First-principles data

When the mercury cadmium telluride HgCd₂Te₃ [Cmc2₁] is calculated with r2SCAN+rVV10, the net magnetic moment is 0.00 μB/atom.
We ran r2SCAN on Zn₂SiS₄ [I-42m] and found that its volume is 20.7 Å³/atom.
We ran PBEsol on Rb2MgAlGe2 [P-4m2] and found that its bulk modulus is 17 GPa.
We ran r2SCAN on the (22-1) surface plane of lutetium bismuth scandium oxide LuBi₂ScO₈ [C2/c] and found that its semilocal ionisation energy is 7.59 eV and its semilocal electron affinity is 6.27 eV.
We ran r2SCAN on Au₂Ge₃Si₂ [Pmma] and found that its net magnetic moment is 0.00 μB/atom.
When γ-CaP2O6 [Cc] is calculated with r2SCAN, the density is 2.79 g/cm³, the energy above competing phases is -16 meV/atom and the cohesive energy is 5.60 eV/atom. In the lab, CaP2O6 (monoclinic, P21/c) shows a density of 2.872 g/cm³ (crystalline polyphosphate fibre).
We ran r2SCAN+rVV10 on CaCu₂SiSe₄ [I-42m] and found that its net magnetic moment is 0.00 μB/atom.
When K₃Li₄Ba₄Zn₄InF₂₄ [P-43m] is calculated with r2SCAN, the shear modulus is 36 GPa and the Young's modulus is 92 GPa.
We ran HSE06 on Zn(OH)F [Pnma] and found that its calculated least direct gap is 4.77 eV, its density is 4.39 g/cm³ and its energy above competing phases is 24 meV/atom.
When Si₄O₅(BO₃)₂ [P1] is calculated with r2SCAN+rVV10, the shear modulus is 22 GPa and the Young's modulus is 51 GPa.
When Na₂Si₇As₆ [C2/m] is calculated with a learned potential, on slabs that it relaxed and DFT didn't, the mean surface energy of the equilibrium shape, from slabs that a learned potential relaxed and DFT didn't is 0.39 J/m², the share of the equilibrium shape on its main form of face, from slabs that a learned potential relaxed and DFT didn't is 50 %, the flatness of the equilibrium shape, from slabs that a learned potential relaxed and DFT didn't is 1.47, the elongation of the equilibrium shape, from slabs that a learned potential relaxed and DFT didn't is 2.6 and the sphericity of the equilibrium shape, from slabs that a learned potential relaxed and DFT didn't is 0.71.
When the potassium antimonide KSb [P2₁/c] is calculated with r2SCAN+rVV10, the density is 3.56 g/cm³, the energy above competing phases is -42 meV/atom and the cohesive energy is 2.42 eV/atom. Measurements on KSb (P21/c) find a density of 3.52 g/cm³ (X-ray).
We ran r2SCAN on Ba₃GeO₄ [R3m] and found that its density is 5.81 g/cm³, its energy above competing phases is 56 meV/atom and its cohesive energy is 5.20 eV/atom.
When SbAs [P2₁3] is calculated with HSE06, the calculated least direct gap is 0.88 eV and the calculated band gap with spin-orbit coupling is 0.80 eV. When SbAs (R3m) is measured, the band gap is 0 eV (metallic, no gap).
When zinc blende BSb is calculated with r2SCAN+rVV10, the calculated least direct gap is 2.91 eV.
We ran r2SCAN on Ti₁₀C₉N [P4/m] and found that its shear modulus is 204 GPa and its Young's modulus is 487 GPa.
When the hafnium iron silicide HfFe₂Si₂ [I4/mmm] is calculated with r2SCAN, the largest atomic moment is 2.51 μB, the magnetisation is 0.00 T, the size of the spin polarisation at Fermi level is 0.00 % and the lead of parallel spins over the best other order is -17 meV per magnetic atom.
We ran r2SCAN on a neutral Al vacancy in Al32AsP31 [Pm] (Al-rich) and found that its formation energy is 2.20 eV.
When ordered PdIn₀.₂₅Ga₀.₇₅ [R3] is calculated with r2SCAN, the net magnetic moment is 0.00 μB/atom.
We ran r2SCAN on Y4AlO6(AsO4) [Cc] and found that its volume is 14.0 Å³/atom.
When the bismuth sulfide Bi₂S₃ [Ia-3] is calculated with r2SCAN+rVV10, the calculated band gap is 1.79 eV. When Bi2S3 (Pnma) is measured, the band gap is 1.3 eV (direct).
When the (0001) surface plane of gallium aluminum oxide Ga₂Al₄O₉ [P-3c1] is calculated with r2SCAN, the surface energy is 1.52 J/m2.
When the yttrium selenide Y₂Se₃ [C2/m] is calculated with G0W0 with spin-orbit coupling, the calculated band gap is 2.46 eV.
We ran r2SCAN on Hf2OsAl3 [P63/mmc] and found that its spin polarisation of the current, negative for the minority spin is 4 %, its lowest plasma frequency of any direction is 2.18 eV, its highest plasma frequency of any direction is 4.25 eV, its resistivity times mean free path is 20.7 10⁻¹⁶ Ω m², its resistivity times mean free path, along the best axis is 11.7 10⁻¹⁶ Ω m² and its resistivity times mean free path, along the worst axis is 33.9 10⁻¹⁶ Ω m².
We ran HSE06 on Ca2LaGa2ZrSi2BO14 [C2] and found that its calculated band gap is 6.03 eV.
We ran r2SCAN on the Ti-Cu-Ag compound TiCuAg₂ [Pmmn] and found that its net magnetic moment is 0.00 μB/atom.
When interstitial H in Zr3N4 [C2/c] is calculated with r2SCAN, the volume that one added H atom takes up is 0.6 Å³ and the change of the cell's net moment with one H atom added is 0.00 μB.
We ran r2SCAN on the yttrium nickel germanide YNi₄Ge [Cccm] and found that its density is 7.99 g/cm³, its energy above competing phases is 20 meV/atom, its cohesive energy is 4.90 eV/atom and its states at Fermi level is 0.73 per eV per atom.
When the (001) surface plane of barium tungsten oxide Ba₄WO₇ [P2₁/c] is calculated with r2SCAN, the surface energy is 0.64 J/m2.
We ran HSE06 on RbNaGe₂O₅ [P2₁] and found that its volume is 16.8 Å³/atom.
We ran r2SCAN on La3Ni13B2 [P6/mmm] and found that its shear modulus is 68 GPa and its Young's modulus is 178 GPa.
When the manganese platinum iodide MnPtI₄ [P4₂/mcm] is calculated with r2SCAN+U+rVV10, the density is 5.06 g/cm³ and the energy above competing phases is 167 meV/atom.